formula	symmetry	system	theory	remark	result	observed
ZrTiO4	Pmn21	-1.5% biaxial strain in the (001) plane, other dimensions held	DFT-PBE	doubtful	electron effective mass 1.47 electron masses	-
ordered Sn0.1Si0.4Ge0.5	I-4m2	-2.4% biaxial strain parallel to (001)	DFT-PBE	-	lowest optical phonon at the zone centre (negative if imaginary) 49.27 cm⁻¹	-
molybdenum disulfide (MoS2)	-	2D sheet	DFT-r2SCAN	-	electron affinity 4.4 eV	-
In6SbAs5	P3m1	-2% uniaxial deformation along [0001]	PBE+D3(BJ)	-	volume 30 Å³ per atom	-
ordered RuCl1.5I1.5	Amm2	-	rev-vdW-DF2	-	formation energy -0.5 eV per atom	-
GeSi2N4	R3m	pressure: 4 GPa	TPSS	-	volume 9 Å³ per atom	-
TiHfPb2O6	Pmm2	-	DFT-PBEsol	doubtful	electron effective mass 1.02 electron masses	-
In2AlGaN3As	Cm	-	DFT-r2SCAN	-	formation energy -0.3 eV per atom	-
Fe2MnSi	R-3m	-	CHGNet 0.3.0 (machine-learned potential)	-	volume 11 Å³ per atom	Fe2MnSi (Fm-3m): volume = 10.92 Å³/atom (diffraction)
CuAgGeTe3	Cm	-	DFT-PBEsol	-	density of states within about 0.2 eV of the Fermi level 0.214 states/eV per atom	-
zirconium silicate (ZrSiO4)	Cmmm	-	GW (G0W0 from PBEsol)	-	calculated band gap 3.2 eV	ZrSiO4 (I41/amd): band gap = 7.1 eV (estimate from synchrotron-excited luminescence spectra)
NbTaTiN3	C2/m	-	DFT-PBE	-	density of states within about 0.4 eV of the Fermi level 0.447 states/eV per atom; energy relative to the Imm2 order 1.749 meV/atom	-
MoHfCN	P-6	pressure: 8 GPa	DFT-r2SCAN	-	density of states within about 0.4 eV of the Fermi level 0.285 states/eV per atom	-
CuNi	P-6m2	-	WC	-	mean Fermi velocity 3.505 10⁵ m/s; largest spin moment on one atom 0.000 μB	-
stannite-type copper zinc germanium selenide	-	+3% biaxial strain parallel to (001)	DFT-PBEsol	-	energy relative to the unstrained cell 8.515 meV/atom; mean in-plane stress, positive in tension 2.103 GPa	-
Hg2SSe	Amm2	-	SevenNet-l3i5 (machine-learned potential)	doubtful: it includes the strain energy of another functional's geometry	formation energy 0.1 eV per atom	-